Formula	Space group	Case	expt.	Functional	Remark	Result
MgNb3 intermetallic	Fm-3m, no. 225	-	-	DFT-PBE	-	calculated band gap 0.00 eV
NiAs-type SV	-	-	volume = 14.21 Å³/atom (diffraction)	SevenNet-l3i5 (machine-learned potential)	-	volume 13.3 Å³ per atom
B2 BrCs	-	-	band gap = 7.3 eV	GW (G₀W₀@LDA)	-	calculated band gap 6.67 eV
Ca2BiTaO6	Pmm2	-	-	rev-vdW-DF2	-	hole mass (harmonic mean over directions) 1.242 m_e
PbSn4Te5	I4/mmm	+3% uniaxial strain along [100]	-	rSCAN	-	energy relative to the unstrained cell 5.072 meV/atom; uniaxial stress, positive in tension 1.634 GPa
ZnO (zinc oxide)	-	ε_[1-100] = -1.6%, uniaxial	unstrained ZnO (P63mc): volume = 11.90 Å³/atom (298 K, diffraction)	MACE-MPA-0 (machine-learned potential)	-	volume 12.4 Å³ per atom
Sc4Ga3N7 (scandium gallium nitride)	C2/m, no. 12	-	-	DFT-PBEsol	-	lowest optical phonon at the zone centre (negative if imaginary) 43.13 cm⁻¹
β-N4Si3	-	starting from the P63/m structure	-	DFT-PBE	-	energy relative to the P31c structure -0.23 meV/atom
CuAu-ordered Ga2PAs	P-4m2	on the lattice of Al2PAs	-	DFT-PBE	doubtful	mean electronic relative permittivity 12.56; long-wavelength refractive index (mean over directions) 3.544
SrNdCoO4 (strontium neodymium cobalt oxide)	Cmcm, no. 63	-	-	PBE+U	-	volume 13.2 Å³ per atom
InTe (indium telluride)	R3m, no. 160	-	InTe (Fm-3m): volume = 29.22 Å³/atom (diffraction)	PBE+D3(BJ)	-	volume 34.7 Å³ per atom
Ba2TiSnO6 (barium titanium tin oxide)	P4/mmm, no. 123	-2.4% isotropic strain within the (100) plane	-	DFT-PBEsol	-	energy relative to the unstrained cell 17.98 meV/atom; mean in-plane stress, positive in tension -9.166 GPa
ordered Ta0.25Nb0.75O2	C2/m, no. 12	at p = 15 GPa	-	MACE-MPA-0 (machine-learned potential)	-	volume 11.4 Å³ per atom
Pt3NiSi4 (platinum nickel silicide)	Pmc2_1, no. 26	-1.5% isotropic strain within the (001) plane	-	DFT-PBE	-	calculated band gap 0.00 eV
cubic perovskite O3SrTi	-	+1.5% isotropic strain within the (001) plane	unstrained O3SrTi (cubic perovskite, Pm-3m): refractive index = 2.38 (at 633 nm, 298 K); unstrained O3SrTi (perovskite, Pm-3m): electronic permittivity = 5.2; unstrained O3SrTi (phase not stated): size of the birefringence = 0.001 (single crystal, 99% 18O-substituted, ferroelectric, approximate low-temperature maximum, zero field, rotating analyzer)	DFT-PBEsol	-	lowest optical phonon at the zone centre (negative if imaginary) -163.8 cm⁻¹; mean electronic relative permittivity 6.396; long-wavelength refractive index (mean over directions) 2.529; birefringence (extraordinary less ordinary index) 0.026
GaAl2As3 (gallium aluminum arsenide)	Imm2, no. 44	at p = 1.5 GPa	-	DFT-PBEsol	doubtful	electron effective mass 0.32 electron masses